Relaxed structures from a DFT study of Ir on Si's site in ZrSiO4 (I41/amd)

They can include metastable forms and reference structures, such as a clean host or a free molecule. Learned potentials proposed many of the starting structures, and made any amorphous part.

A periodic cell (IrO64Si15Zr16, charge +2, net moment 1 μB), relaxed in HSE06:
96
Lattice="6.6226 -6.6226 5.988 6.6226 6.6226 5.988 -6.6226 -6.6226 5.988" pbc="T T T"
O 0.356 0.258 1.167
O -1.206 -1.608 2.64
O 1.221 -1.756 2.673
Si 0 -1.668 3.736
Zr 3.281 1.656 3.722
O 3.278 -0.451 4.146
O 3.375 -2.903 4.154
O -0.022 -2.888 4.813
O -0.005 -0.443 4.81
Si 3.308 -1.675 5.223
Zr -0.005 -4.967 5.258
O -4.507 -4.967 5.598
O 2.384 -4.966 5.601
O 2.051 1.656 5.644
O 4.481 1.656 5.621
O -2.08 -4.966 5.666
O 2.09 -1.676 6.3
O 4.525 -1.672 6.306
O 5.004 -4.964 6.355
Si -3.312 -4.967 6.72
Zr -0.011 -1.664 6.717
Zr 6.612 -1.515 6.704
Si 3.274 1.656 6.713
Zr 6.613 4.83 6.705
Si 3.415 -4.966 6.84
O 0.022 -6.171 7.128
O 0.023 -3.763 7.127
O 6.566 0.469 7.146
O 6.566 2.845 7.146
O 6.982 -3.564 7.162
O -3.374 -6.174 7.803
O -3.377 -3.759 7.803
O 3.308 0.443 7.791
O 3.308 2.87 7.791
O 3.25 -6.186 7.883
O 3.25 -3.747 7.884
Ir 6.396 -4.964 8.012
Zr -3.323 -8.273 8.219
Zr 3.292 -8.282 8.232
Si -0.047 -4.967 8.209
Zr 3.292 -1.651 8.232
Si 6.581 1.657 8.242
O -1.23 -8.255 8.63
O 1.2 -8.285 8.636
O -1.23 -1.681 8.629
O 5.417 -1.703 8.628
O 1.2 -1.65 8.635
O 7.844 -1.552 8.662
O -1.281 -4.966 9.262
O 1.125 -4.967 9.325
O 5.391 1.657 9.324
O 7.802 1.657 9.309
O 5.3 -4.971 9.434
O 7.691 -4.968 9.359
Zr 9.85 1.656 9.611
Si -0.019 -8.28 9.704
Si -0.019 -1.656 9.703
Si 6.622 -1.642 9.724
Zr 3.336 1.656 9.688
Zr 3.147 -4.966 9.774
O 3.305 -9.501 10.133
O 9.9 -2.86 10.134
O 3.305 -0.432 10.133
O 9.999 -0.407 10.142
O 3.284 -7.064 10.157
O 3.284 -2.869 10.157
O -0.012 -9.501 10.778
O -0.032 -7.052 10.781
O -0.031 -2.882 10.781
O 6.617 -2.868 10.796
O -0.013 -0.434 10.775
O 6.6 -0.423 10.802
Zr 0.122 -11.592 11.052
Si 3.298 -8.286 11.219
Zr -0.08 -4.966 11.189
Si 3.298 -1.647 11.219
Si 9.931 -1.635 11.211
Zr 6.572 -4.967 11.289
O 4.459 -4.966 11.638
O 2.007 -4.967 11.653
O 2.073 -8.259 12.285
O 4.509 -8.3 12.299
O 2.073 -1.673 12.285
O 4.509 -1.633 12.3
O 8.713 -1.634 12.288
O 11.148 -1.638 12.294
Si 3.248 -4.967 12.698
Zr 6.611 -1.648 12.706
O 6.544 -6.186 13.146
O 6.545 -3.748 13.145
O 3.259 -6.178 13.775
O 3.258 -3.755 13.775
Zr 3.299 -8.283 14.207
Si 6.553 -4.967 14.202
O 7.82 -4.967 15.223
O 5.377 -4.967 15.348

A periodic cell (IrO64Si15Zr16, charge +1), relaxed in HSE06:
96
Lattice="6.6226 -6.6226 5.988 6.6226 6.6226 5.988 -6.6226 -6.6226 5.988" pbc="T T T"
O -1.207 -1.611 2.656
O 1.207 -1.609 2.656
Si 0 -1.641 3.746
Zr 3.392 1.655 3.773
O 3.308 -2.865 4.161
O 3.326 -0.432 4.169
O 0.001 -2.871 4.805
O 0 -0.439 4.842
Zr 0 -4.968 5.24
Si 3.315 -1.653 5.24
O -4.529 -4.968 5.64
O 4.529 -4.967 5.639
O -2.096 -4.967 5.674
O 2.097 -4.967 5.674
O 2.116 1.655 5.709
O 4.552 1.656 5.675
O 2.103 -1.659 6.319
O 4.536 -1.643 6.311
Si -3.326 -4.968 6.734
Si 3.326 -4.968 6.734
Zr 0 -1.674 6.726
Zr 6.623 -1.575 6.707
Zr 6.623 4.889 6.707
Si 3.337 1.655 6.763
O 6.621 -6.225 6.942
O 6.623 -3.706 6.942
O 0 -6.181 7.143
O 0.001 -3.755 7.142
O 6.623 0.452 7.169
O 6.623 2.861 7.17
O -3.354 -6.175 7.823
O 3.355 -6.175 7.823
O -3.357 -3.761 7.824
O 3.357 -3.761 7.824
O 3.345 0.437 7.832
O 3.345 2.873 7.832
Zr -3.313 -8.277 8.234
Zr 3.314 -8.277 8.234
Si 0 -4.967 8.212
Ir 6.624 -4.964 8.235
Zr 3.314 -1.658 8.234
Si 6.623 1.656 8.255
O -1.217 -8.246 8.636
O 1.218 -8.246 8.636
O -1.217 -1.689 8.636
O 1.218 -1.689 8.636
O 5.416 -1.7 8.644
O 7.83 -1.7 8.644
O -1.204 -4.966 9.299
O 1.205 -4.967 9.298
O 5.41 1.655 9.325
O 7.836 1.655 9.325
O 5.362 -4.973 9.525
O 7.885 -4.974 9.525
Si 0 -8.253 9.704
Si 0 -1.682 9.705
Si 6.623 -1.671 9.733
Zr 3.329 1.655 9.742
Zr 9.916 1.655 9.742
Zr 3.232 -4.968 9.761
O 3.314 -9.488 10.149
O 3.314 -0.447 10.149
O 9.932 -0.447 10.149
O 3.299 -7.055 10.157
O 3.298 -2.88 10.157
O 9.947 -2.88 10.157
O 0 -9.473 10.759
O 0 -7.038 10.792
O 0.001 -2.896 10.793
O 6.623 -2.876 10.825
O 0 -0.46 10.759
O 6.623 -0.443 10.795
Zr 0 -11.59 11.098
Si 3.308 -8.275 11.228
Zr 0 -4.967 11.228
Si 3.308 -1.66 11.228
Si 9.938 -1.66 11.228
Zr 6.623 -4.969 11.358
O 2.072 -4.967 11.663
O 4.507 -4.967 11.697
O 2.087 -8.265 12.299
O 4.521 -8.282 12.307
O 2.088 -1.669 12.299
O 4.521 -1.655 12.306
O 8.725 -1.654 12.306
O 11.158 -1.669 12.299
Zr 6.623 -1.638 12.714
Si 3.286 -4.968 12.751
O 6.623 -6.191 13.167
O 6.623 -3.744 13.166
O 3.279 -6.185 13.82
O 3.278 -3.75 13.82
Zr 3.309 -8.281 14.222
Si 6.623 -4.967 14.222
O 5.4 -4.967 15.277
O 7.846 -4.967 15.278

A periodic cell (IrO64Si15Zr16, net moment 1 μB), relaxed in HSE06:
96
Lattice="6.6226 -6.6226 5.988 6.6226 6.6226 5.988 -6.6226 -6.6226 5.988" pbc="T T T"
O -1.207 -1.596 2.655
O 1.207 -1.595 2.655
Si 0 -1.634 3.743
Zr 3.34 1.654 3.789
O 3.304 -2.862 4.159
O 3.324 -0.433 4.174
O 0 -2.878 4.793
O 0 -0.465 4.871
Zr 0.001 -4.968 5.24
Si 3.315 -1.654 5.24
O -4.507 -4.967 5.615
O 4.506 -4.967 5.613
O -2.091 -4.967 5.685
O 2.091 -4.967 5.686
O 4.553 1.656 5.676
O 2.126 1.657 5.758
O 2.107 -1.664 6.321
O 4.535 -1.645 6.306
Si -3.333 -4.968 6.737
Si 3.334 -4.968 6.737
Zr 0.001 -1.679 6.721
Zr 6.623 -1.624 6.689
Zr 6.622 4.945 6.693
Si 3.357 1.656 6.782
O 6.62 -6.197 6.857
O 6.62 -3.727 6.854
O 0 -6.178 7.141
O 0 -3.758 7.141
O 6.623 0.444 7.169
O 6.623 2.874 7.172
O -3.367 -6.175 7.825
O 3.368 -6.175 7.825
O -3.372 -3.762 7.826
O 3.373 -3.762 7.826
O 3.368 0.432 7.843
O 3.369 2.878 7.845
Zr -3.321 -8.269 8.235
Zr 3.321 -8.269 8.233
Si 0.001 -4.968 8.222
Ir 6.625 -4.956 8.234
Zr 3.321 -1.666 8.234
Si 6.623 1.658 8.246
O -1.223 -8.222 8.623
O 1.223 -8.221 8.623
O -1.223 -1.712 8.625
O 1.223 -1.712 8.625
O 5.416 -1.712 8.641
O 7.829 -1.713 8.641
O -1.214 -4.967 9.297
O 1.216 -4.967 9.297
O 5.413 1.655 9.326
O 7.833 1.654 9.326
O 5.389 -4.986 9.612
O 7.859 -4.986 9.613
Si 0 -8.232 9.685
Si 0 -1.7 9.688
Si 6.623 -1.678 9.729
Zr 3.332 1.655 9.748
Zr 9.913 1.655 9.748
Zr 3.286 -4.968 9.776
O 3.319 -9.484 10.147
O 3.318 -0.451 10.147
O 9.927 -0.451 10.147
O 3.3 -7.056 10.162
O 3.302 -2.88 10.16
O 9.944 -2.88 10.16
O 0.001 -9.464 10.708
O 0.001 -0.468 10.712
O 0 -7.036 10.791
O 0.001 -2.895 10.793
O 6.623 -2.856 10.848
O 6.623 -0.438 10.783
Zr -0.001 -11.589 11.099
Si 3.309 -8.276 11.228
Zr 0.001 -4.965 11.228
Si 3.309 -1.66 11.228
Si 9.937 -1.66 11.228
Zr 6.623 -4.971 11.356
O 2.071 -4.967 11.663
O 4.498 -4.966 11.746
O 2.088 -8.268 12.295
O 4.516 -8.287 12.31
O 2.089 -1.667 12.295
O 4.517 -1.651 12.308
O 8.728 -1.651 12.308
O 11.157 -1.667 12.295
Zr 6.623 -1.636 12.707
Si 3.266 -4.967 12.769
O 6.623 -6.201 13.18
O 6.623 -3.733 13.179
O 3.255 -6.191 13.831
O 3.254 -3.745 13.832
Zr 3.302 -8.289 14.222
Si 6.623 -4.966 14.222
O 5.389 -4.967 15.264
O 7.857 -4.967 15.264

A periodic cell (IrO64Si15Zr16, charge -1), relaxed in HSE06:
96
Lattice="6.6226 -6.6226 5.988 6.6226 6.6226 5.988 -6.6226 -6.6226 5.988" pbc="T T T"
O -1.209 -1.59 2.659
O 1.209 -1.588 2.658
Si 0 -1.628 3.742
Zr 3.293 1.65 3.805
O 3.301 -2.861 4.159
O 3.328 -0.438 4.177
O 0 -2.885 4.784
O 0 -0.491 4.899
Zr 0 -4.971 5.241
Si 3.314 -1.657 5.24
O -4.494 -4.967 5.6
O 4.489 -4.967 5.594
O -2.091 -4.968 5.695
O 2.089 -4.969 5.695
O 4.556 1.656 5.678
O 2.132 1.664 5.801
O 2.11 -1.669 6.323
O 4.533 -1.646 6.303
Si -3.343 -4.97 6.743
Si 3.342 -4.969 6.741
Zr 0 -1.684 6.721
Zr 6.622 -1.652 6.665
Zr 6.622 5.012 6.688
O 6.608 -6.172 6.817
O 6.606 -3.715 6.777
Si 3.375 1.657 6.796
O 0 -6.177 7.137
O 0 -3.762 7.139
O 6.623 0.447 7.169
O 6.624 2.889 7.175
O -3.367 -6.179 7.825
O 3.371 -6.179 7.824
O -3.378 -3.761 7.829
O 3.38 -3.761 7.827
O 3.387 0.429 7.853
O 3.39 2.882 7.856
Zr -3.326 -8.264 8.234
Zr 3.326 -8.264 8.233
Si 0.002 -4.971 8.229
Ir 6.637 -4.893 8.237
Zr 3.327 -1.672 8.234
Si 6.622 1.666 8.239
O -1.226 -8.199 8.609
O 1.227 -8.198 8.608
O -1.225 -1.728 8.62
O 1.226 -1.728 8.619
O 5.414 -1.71 8.637
O 7.831 -1.713 8.636
O -1.218 -4.966 9.296
O 1.223 -4.966 9.295
O 5.415 1.655 9.33
O 7.83 1.655 9.329
Si 0.001 -8.21 9.666
O 5.4 -5.048 9.669
O 7.856 -5.05 9.676
Si 0.001 -1.712 9.679
Si 6.622 -1.687 9.721
Zr 3.339 -4.973 9.788
Zr 3.333 1.654 9.753
Zr 9.911 1.654 9.752
O 3.32 -9.484 10.148
O 3.319 -0.454 10.147
O 9.926 -0.455 10.146
O 3.296 -7.061 10.164
O 3.308 -2.88 10.161
O 9.938 -2.88 10.162
O 0.002 -9.455 10.657
O 0.001 -0.47 10.68
O 0 -7.029 10.786
O 0.001 -2.892 10.795
O 6.623 -0.44 10.774
O 6.623 -2.85 10.852
Zr -0.003 -11.588 11.105
Si 3.308 -8.279 11.229
Zr 0.002 -4.955 11.227
Si 3.308 -1.661 11.227
Si 9.937 -1.661 11.227
Zr 6.624 -4.986 11.35
O 2.071 -4.966 11.664
O 4.493 -4.961 11.785
O 2.089 -8.271 12.292
O 4.513 -8.292 12.312
O 2.091 -1.663 12.294
O 4.516 -1.652 12.306
O 8.729 -1.652 12.305
O 11.155 -1.665 12.293
Zr 6.623 -1.638 12.699
Si 3.251 -4.966 12.781
O 6.623 -6.21 13.192
O 6.623 -3.725 13.187
O 3.237 -6.193 13.839
O 3.235 -3.742 13.842
Zr 3.296 -8.294 14.222
Si 6.624 -4.965 14.222
O 5.38 -4.968 15.253
O 7.865 -4.968 15.255

A periodic cell (IrO64Si15Zr16, charge -2, net moment 1 μB), relaxed in HSE06 with forces of up to 0.13 eV/Å left:
96
Lattice="6.6226 -6.6226 5.988 6.6226 6.6226 5.988 -6.6226 -6.6226 5.988" pbc="T T T"
O -1.186 -1.713 2.661
O 1.258 -1.701 2.672
Si 0.037 -1.676 3.731
Zr 3.159 1.632 3.727
O 3.324 -0.456 4.146
O 3.318 -2.886 4.163
O 0.029 -2.897 4.81
O -0.005 -0.483 4.831
Si 3.323 -1.662 5.23
Zr 0.022 -4.977 5.255
O -4.479 -4.96 5.621
O 4.538 -4.916 5.584
O 2.135 -5.052 5.738
O -2.071 -4.965 5.676
O 4.533 1.64 5.658
O 2.103 1.661 5.684
O 4.527 -1.662 6.313
O 2.103 -1.649 6.291
Zr 6.67 4.918 6.647
Si -3.306 -4.984 6.733
Si 3.41 -4.918 6.737
Zr 6.624 -1.82 6.722
Zr 0.008 -1.653 6.712
Si 3.33 1.652 6.732
O 6.721 -6.371 6.904
O 6.548 -3.769 7.01
O -0.011 -6.188 7.151
O 0.009 -3.765 7.15
O 6.628 0.393 7.166
O 6.647 2.819 7.154
O -3.322 -6.21 7.792
O 3.806 -6.092 7.836
O -3.347 -3.776 7.815
O 3.283 -3.713 7.798
O 3.325 0.44 7.813
O 3.332 2.877 7.806
Zr -3.296 -8.301 8.227
Zr 3.373 -8.299 8.23
Si -0.007 -4.975 8.244
Zr 3.322 -1.655 8.231
Si 6.637 1.608 8.232
Ir 5.97 -5.44 8.438
O -1.2 -8.275 8.63
O 1.254 -8.245 8.633
O -1.226 -1.73 8.624
O 1.217 -1.686 8.586
O 7.848 -1.691 8.637
O 5.404 -1.666 8.704
O -1.237 -4.981 9.299
O 1.235 -5.015 9.283
O 5.416 1.649 9.31
O 7.848 1.64 9.334
O 7.742 -5.045 9.386
Si 0.024 -8.277 9.7
Si 0.014 -1.717 9.671
Si 6.657 -1.671 9.739
Zr 9.96 1.632 9.739
Zr 3.322 1.652 9.723
Zr 3.401 -4.916 9.822
O 5.249 -4.167 9.773
O 3.339 -9.499 10.134
O 3.323 -7.083 10.112
O 9.893 -2.888 10.161
O 3.136 -2.826 10.15
O 9.976 -0.463 10.152
O 3.335 -0.42 10.159
O 0.038 -9.518 10.717
O 0.033 -0.486 10.689
O 0.002 -7.082 10.786
O 0.039 -2.925 10.76
O 6.628 -0.414 10.785
O 6.894 -2.771 10.915
Si 3.32 -8.281 11.21
Zr -0.014 -5.027 11.219
Zr 6.606 -4.92 11.174
Si 9.962 -1.669 11.229
Si 3.321 -1.643 11.222
Zr 0.037 -11.613 11.265
O 2.086 -4.981 11.664
O 4.506 -5.17 11.762
O 2.107 -8.3 12.281
O 4.525 -8.294 12.295
O 2.147 -1.665 12.329
O 4.568 -1.702 12.256
O 11.189 -1.735 12.278
O 8.802 -1.529 12.364
Zr 6.671 -1.648 12.722
Si 3.27 -5.033 12.768
O 6.649 -6.212 13.155
O 6.622 -3.744 13.163
O 3.315 -3.787 13.81
O 3.226 -6.228 13.856
Zr 3.303 -8.313 14.218
Si 6.635 -4.985 14.212
O 5.4 -5.005 15.259
O 7.87 -4.969 15.27

A periodic cell (IrO64Si15Zr16, charge -3, net moment 2 μB), relaxed in HSE06 with forces of up to 0.14 eV/Å left:
96
Lattice="6.6226 -6.6226 5.988 6.6226 6.6226 5.988 -6.6226 -6.6226 5.988" pbc="T T T"
O -1.238 -1.688 2.697
O 1.237 -1.734 2.693
Si 0.002 -1.668 3.737
Zr 3.332 1.67 3.809
O 3.278 -2.832 4.11
O 3.337 -0.429 4.169
O -0.013 -2.889 4.818
O 0.036 -0.484 4.846
Zr -0.01 -4.978 5.232
Si 3.321 -1.654 5.223
O 4.399 -4.693 5.537
O -4.492 -4.947 5.623
O -2.087 -4.976 5.67
O 2.05 -4.983 5.676
O 4.553 1.661 5.687
O 2.121 1.676 5.761
O 2.11 -1.676 6.296
O 4.527 -1.657 6.299
O 5.713 -6.324 6.68
Si -3.318 -4.958 6.741
Si 3.312 -4.949 6.717
Zr 6.635 -1.775 6.692
Zr 0.02 -1.659 6.73
Zr 6.6 5.123 6.731
Si 3.352 1.654 6.779
O 6.608 -3.708 6.996
O -0.002 -6.192 7.149
O 6.619 2.874 7.147
O 0 -3.762 7.152
O 6.635 0.428 7.159
O -3.279 -6.183 7.807
O 3.282 -6.195 7.763
O 3.335 -3.756 7.818
O -3.278 -3.733 7.798
O 3.359 0.416 7.826
O 3.332 2.857 7.865
Ir 6.993 -5.619 8.007
Zr -3.319 -8.266 8.22
Zr 3.323 -8.28 8.218
Si 0.03 -4.977 8.237
Zr 3.345 -1.678 8.224
Si 6.616 1.657 8.212
O 1.225 -8.26 8.623
O -1.218 -8.246 8.623
O 1.255 -1.728 8.596
O 5.417 -1.678 8.65
O -1.183 -1.65 8.652
O 7.869 -1.669 8.665
O -1.188 -4.971 9.305
O 1.247 -4.977 9.296
O 5.407 1.65 9.309
O 7.829 1.658 9.308
O 5.392 -5.039 9.448
O 7.999 -4.922 9.529
Si 0.004 -8.248 9.695
Zr 3.444 -4.979 9.736
Si 0.066 -1.687 9.703
Si 6.637 -1.673 9.713
Zr 3.29 1.651 9.742
Zr 9.925 1.685 9.724
O 3.315 -7.076 10.143
O 9.942 -2.848 10.122
O 3.323 -0.451 10.147
O 3.321 -9.496 10.159
O 3.324 -2.872 10.157
O 9.983 -0.422 10.196
O -0.011 -9.484 10.711
O 0.213 -0.455 10.711
O 0.014 -7.047 10.777
O 0.022 -2.896 10.768
O 6.62 -2.856 10.818
O 6.621 -0.444 10.782
Si 3.326 -8.28 11.224
Zr 0.038 -4.957 11.236
Zr 6.635 -4.972 11.161
Si 3.313 -1.659 11.227
Si 9.935 -1.671 11.23
Zr -0.063 -11.596 11.312
O 2.108 -4.975 11.659
O 4.543 -4.979 11.724
O 2.121 -8.279 12.301
O 4.543 -8.27 12.3
O 11.106 -1.85 12.313
O 2.122 -1.654 12.321
O 4.538 -1.657 12.29
O 8.699 -1.657 12.279
Si 3.305 -4.978 12.743
Zr 6.622 -1.67 12.711
O 6.649 -6.207 13.15
O 6.61 -3.742 13.157
O 3.284 -6.198 13.814
O 3.304 -3.753 13.807
Zr 3.328 -8.284 14.225
Si 6.628 -4.978 14.216
O 5.384 -5.01 15.257
O 7.864 -4.958 15.257

A periodic cell (IrO64Si15Zr16, charge -4, net moment 1 μB), relaxed in HSE06 with forces of up to 0.26 eV/Å left:
96
Lattice="6.6226 -6.6226 5.988 6.6226 6.6226 5.988 -6.6226 -6.6226 5.988" pbc="T T T"
O -1.167 -1.676 2.686
O 1.282 -1.666 2.723
Si 0.04 -1.636 3.762
Zr 3.231 1.674 3.797
O 3.395 -2.836 4.179
O 3.346 -0.427 4.204
O 0.006 -2.86 4.84
O 0.056 -0.465 4.893
Zr 0.066 -4.941 5.267
Si 3.338 -1.644 5.27
O 2.117 -4.747 5.624
O 4.469 -5.083 5.692
O -4.487 -4.922 5.678
O -2.071 -4.935 5.69
O 4.602 1.665 5.728
O 2.186 1.653 5.782
O 2.116 -1.641 6.332
O 4.532 -1.653 6.362
Zr 6.667 5.032 6.715
Si -3.294 -4.947 6.763
Zr 6.641 -1.791 6.761
Zr 0.023 -1.634 6.757
Si 3.411 1.682 6.826
Si 3.276 -5.16 6.859
O 6.793 -6.29 7.013
O 6.514 -3.713 7.099
O 2.432 -6.544 7.177
O -0.131 -6.144 7.168
O 0.029 -3.729 7.203
O 6.662 0.418 7.199
O 6.662 2.863 7.182
O -3.313 -6.166 7.838
O 3.204 -3.792 7.845
O -3.286 -3.725 7.821
O 3.377 0.437 7.871
O 3.431 2.895 7.899
O 4.297 -5.906 8.147
Zr 3.357 -8.072 8.188
Si 6.657 1.647 8.249
Zr -3.263 -8.259 8.261
Si 0.009 -4.961 8.279
Zr 3.34 -1.7 8.252
O 1.251 -8.295 8.676
O -1.183 -8.23 8.685
O -1.192 -1.665 8.652
O 1.252 -1.677 8.663
O 7.863 -1.726 8.703
O 5.417 -1.622 8.712
Ir 6.045 -5.25 8.773
O 1.234 -5.007 9.345
O 7.882 1.671 9.315
O -1.205 -4.951 9.353
O 5.462 1.646 9.357
O 7.896 -4.875 9.51
Si 0.038 -8.273 9.749
Si 0.026 -1.68 9.725
Zr 3.51 -4.901 9.825
Si 6.643 -1.663 9.77
Zr 3.332 1.712 9.765
Zr 9.958 1.671 9.831
O 10.08 -2.867 10.126
O 3.34 -9.467 10.203
O 3.293 -7.023 10.189
O 3.38 -2.823 10.186
O 9.846 -0.466 10.195
O 3.333 -0.406 10.197
O 0.019 -0.453 10.747
O 0.025 -9.499 10.79
O 0.034 -7.069 10.831
O 0.039 -2.885 10.806
O 6.738 -0.418 10.826
O 6.567 -2.81 10.902
Si 3.324 -8.251 11.248
Si 9.927 -1.705 11.247
Zr 0.046 -4.988 11.253
Zr 6.724 -4.909 11.276
Si 3.374 -1.612 11.267
Zr -0.01 -11.604 11.408
O 2.137 -4.938 11.72
O 4.579 -4.947 11.724
O 8.717 -2.091 12.232
O 2.124 -8.268 12.344
O 4.547 -8.233 12.321
O 2.158 -1.681 12.332
O 4.582 -1.604 12.344
O 11.157 -1.6 12.303
Si 3.351 -4.951 12.787
Zr 6.731 -1.621 12.762
O 6.649 -6.186 13.234
O 6.602 -3.713 13.25
O 3.344 -6.18 13.848
O 3.364 -3.729 13.851
Zr 3.326 -8.275 14.25
Si 6.639 -4.951 14.298
O 7.887 -4.951 15.326
O 5.414 -4.973 15.363

A periodic cell (IrO64Si15Zr16, charge -5), relaxed in HSE06:
96
Lattice="6.6226 -6.6226 5.988 6.6226 6.6226 5.988 -6.6226 -6.6226 5.988" pbc="T T T"
O 1.147 -1.688 2.591
O -1.56 -2.538 3.322
Si -0.194 -1.673 3.603
Zr 3.205 1.682 3.721
O 3.267 -2.801 4.073
O 3.331 -0.413 4.116
O 0.269 -2.842 4.834
O -0.1 -0.493 4.77
Zr 0.175 -4.905 5.233
Si 3.33 -1.627 5.184
O 4.54 -4.679 5.364
O -4.442 -5.024 5.581
O -2.019 -4.867 5.64
O 4.557 1.69 5.632
O 2.266 -5.025 5.666
O 2.131 1.676 5.701
O 4.559 -1.636 6.234
O 2.155 -1.583 6.293
Zr 0.043 -1.635 6.613
Zr 6.643 5.252 6.62
Si -3.268 -4.943 6.686
Zr 6.654 -1.736 6.668
Si 3.364 1.674 6.727
Si 3.696 -5.019 6.752
O 6.655 -3.678 6.956
O 0.034 -6.131 7.117
O 0.083 -3.714 7.133
O 6.669 0.45 7.111
O 6.605 2.89 7.12
Ir 6.144 -5.52 7.597
O -3.259 -6.165 7.752
O 3.198 -6.189 7.823
O -3.338 -3.721 7.751
O 3.417 -3.724 7.757
O 3.415 0.442 7.774
O 3.343 2.884 7.8
Zr -3.363 -8.234 8.194
Si 0.037 -4.928 8.214
Zr 3.363 -1.658 8.185
Si 6.646 1.667 8.184
Zr 3.521 -8.239 8.285
O 5.595 -7.281 8.312
O -1.212 -8.21 8.586
O 1.244 -8.173 8.553
O -1.18 -1.635 8.575
O 1.267 -1.624 8.589
O 5.443 -1.639 8.619
O 7.887 -1.628 8.647
O -1.201 -4.911 9.249
O 1.234 -4.896 9.296
O 5.481 1.521 9.302
O 7.883 1.686 9.264
O 7.926 -5.021 9.411
O 5.324 -4.807 9.446
Si 0.037 -8.168 9.628
Si 0.04 -1.623 9.644
Zr 3.387 -4.945 9.731
Si 6.659 -1.628 9.695
Zr 3.396 1.743 9.7
Zr 9.971 1.701 9.695
O 3.293 -2.82 10.122
O 9.965 -2.841 10.095
O 3.376 -0.397 10.098
O 10.025 -0.427 10.116
O 2.893 -9.513 10.219
O 3.367 -7.068 10.17
O 0.04 -9.386 10.672
O 0.028 -6.971 10.719
O 0.033 -2.814 10.73
O 0.034 -0.375 10.677
O 6.655 -2.822 10.777
O 6.681 -0.411 10.774
Zr 6.655 -4.968 11.025
Zr 0.05 -11.484 11.15
Si 3.279 -8.308 11.206
Zr 0.008 -4.901 11.202
Si 3.35 -1.597 11.18
Si 9.96 -1.645 11.19
O 2.107 -4.935 11.636
O 4.545 -4.946 11.694
O 4.526 -8.376 12.248
O 8.735 -1.654 12.22
O 2.119 -8.161 12.329
O 11.176 -1.7 12.254
O 2.132 -1.559 12.25
O 4.556 -1.634 12.254
Si 3.316 -4.943 12.711
Zr 6.687 -1.636 12.677
O 6.674 -6.185 13.05
O 6.683 -3.707 13.086
O 3.321 -6.168 13.774
O 3.292 -3.706 13.758
Si 6.692 -4.957 14.112
Zr 3.337 -8.265 14.185
O 5.44 -4.947 15.132
O 7.925 -4.997 15.164

A periodic cell (IrO64Si15Zr16, charge -1, net moment 2 μB), relaxed in HSE06:
96
Lattice="6.6226 -6.6226 5.988 6.6226 6.6226 5.988 -6.6226 -6.6226 5.988" pbc="T T T"
O -1.188 -1.588 2.629
O 1.235 -1.628 2.694
Si -0.002 -1.635 3.741
Zr 3.292 1.629 3.797
O 3.329 -2.889 4.187
O 3.368 -0.461 4.155
O -0.009 -2.88 4.793
O -0.108 -0.474 4.873
Zr 0.001 -4.967 5.241
Si 3.31 -1.658 5.239
O 4.494 -5.076 5.607
O -4.493 -4.859 5.607
O -2.088 -4.958 5.686
O 2.088 -4.977 5.686
O 4.547 1.647 5.679
O 2.121 1.685 5.776
O 2.079 -1.638 6.293
O 4.506 -1.599 6.325
Si -3.332 -4.965 6.739
Si 3.333 -4.97 6.739
Zr -0.02 -1.674 6.719
Zr 6.596 -1.676 6.682
Zr 6.649 4.987 6.682
O 6.946 -6.236 6.839
O 6.299 -3.699 6.84
Si 3.359 1.667 6.787
O 0.003 -6.177 7.144
O -0.003 -3.758 7.144
O 6.615 0.436 7.167
O 6.631 2.874 7.167
O -3.339 -6.202 7.786
O 3.34 -3.733 7.786
O 3.383 2.894 7.844
O 3.38 -6.156 7.85
O -3.379 -3.779 7.85
O 3.351 0.447 7.855
Zr -3.309 -8.28 8.235
Zr 3.339 -8.251 8.233
Si 0 -4.967 8.231
Ir 6.624 -4.967 8.234
Zr 3.31 -1.655 8.233
Si 6.623 1.655 8.236
O -1.207 -8.24 8.612
O 1.239 -8.207 8.624
O -1.238 -1.728 8.624
O 1.208 -1.696 8.612
O 7.811 -1.724 8.617
O 5.388 -1.684 8.682
O -1.218 -4.975 9.301
O 1.219 -4.959 9.3
O 5.414 1.658 9.324
O 7.832 1.652 9.324
O 7.891 -5.291 9.628
O 5.355 -4.645 9.628
Si 0.012 -8.231 9.681
Si -0.011 -1.704 9.681
Si 6.626 -1.678 9.729
Zr 9.917 1.634 9.75
Zr 3.329 1.677 9.748
Zr 3.332 -4.941 9.785
O 3.342 -9.461 10.129
O 3.255 -2.851 10.142
O 9.905 -0.473 10.129
O 3.324 -7.042 10.172
O 9.922 -2.892 10.172
O 3.294 -0.423 10.175
O 0.03 -9.469 10.692
O -0.029 -0.466 10.691
O -0.008 -7.043 10.789
O 0.008 -2.892 10.789
O 6.632 -0.433 10.782
O 6.731 -2.838 10.861
Zr 0 -11.59 11.144
Si 3.304 -8.271 11.228
Zr 0 -4.968 11.228
Si 3.314 -1.654 11.228
Si 9.942 -1.664 11.228
Zr 6.623 -4.968 11.311
O 2.076 -4.96 11.666
O 4.502 -4.996 11.764
O 2.075 -8.291 12.284
O 4.495 -8.309 12.327
O 2.117 -1.713 12.313
O 4.544 -1.674 12.281
O 8.751 -1.626 12.326
O 11.171 -1.644 12.284
Zr 6.644 -1.639 12.708
Si 3.264 -4.979 12.775
O 6.618 -6.201 13.175
O 6.628 -3.734 13.175
O 3.24 -6.206 13.832
O 3.272 -3.76 13.844
Zr 3.284 -8.307 14.222
Si 6.623 -4.967 14.222
O 5.39 -4.972 15.269
O 7.856 -4.963 15.269
